Simulation summary

1. trigonal Y2PTe2Se (#164): MACE-MPA-0 (machine-learned potential) stiffness matrix element C44 38.62 GPa, Poisson's ratio from the Hill-averaged bulk and shear moduli 0.315, v_L (polycrystal) 4.125 km s⁻¹, transverse sound velocity v_t of the polycrystalline aggregate 2.143 km s⁻¹, Debye temperature Θ_D from the average sound velocity 241.8 K
2. β-Sn2Hg3K2S8: PBEsol calculated E_g 1.27 eV [expt.: band gap 2.5 eV (β, monoclinic)]
3. trigonal Cd3ZnHg2SSe5 (#156): RPBE (remark: doubtful: so small a gap may close between the k-points) calculated E_g 0.03 eV
4. hexagonal AlInZn4O7 (#194): HSE06@PBE calculated smallest valence-to-conduction band gap at the same k-point 2.928 eV
5. orthorhombic TiHf3Se8 (#65): LDA average volume per atom 21.6 Å³/atom
6. monoclinic AuPtV2Cs (#14): PBE a 8.306 Å, lattice parameter b 7.509 Å, c 8.720 Å, β angle of the conventional unit cell 96.70 °
7. tetragonal MnMg6LiO8 (#123), -1% biaxial strain parallel to (100): PBEsol total magnetic moment per atom 0.25 μB/atom
8. Rb2HfF6 (P-3m1): SCAN electron effective mass 0.57 m_e
9. wurtzite cadmium telluride, -1.5% uniaxial deformation along [0001]: PBE+D3(BJ) E(ε) − E(0) 1.183 meV per atom, σ (uniaxial, tension positive) -0.757 GPa
10. wurtzite InAs (P63mc): PBEsol average volume per atom 28.2 Å³/atom [expt.: InAs (F-43m): volume 27.79 Å³/atom (diffraction)]
11. pyrite-type PdS2 (Pa-3): PBE density of states N(E) averaged over approximately E_F ± 0.4 eV 0.568 states/eV per atom
12. hexagonal manganese diboride (#191), +1.5% biaxial strain parallel to (0001): PBEsol total magnetic moment per atom 0.00 μB/atom [expt.: unstrained MnB2 (P6/mmm): saturation moment per atom 0.19 μB (per Mn atom, corrected for Mn3B4 impurity)]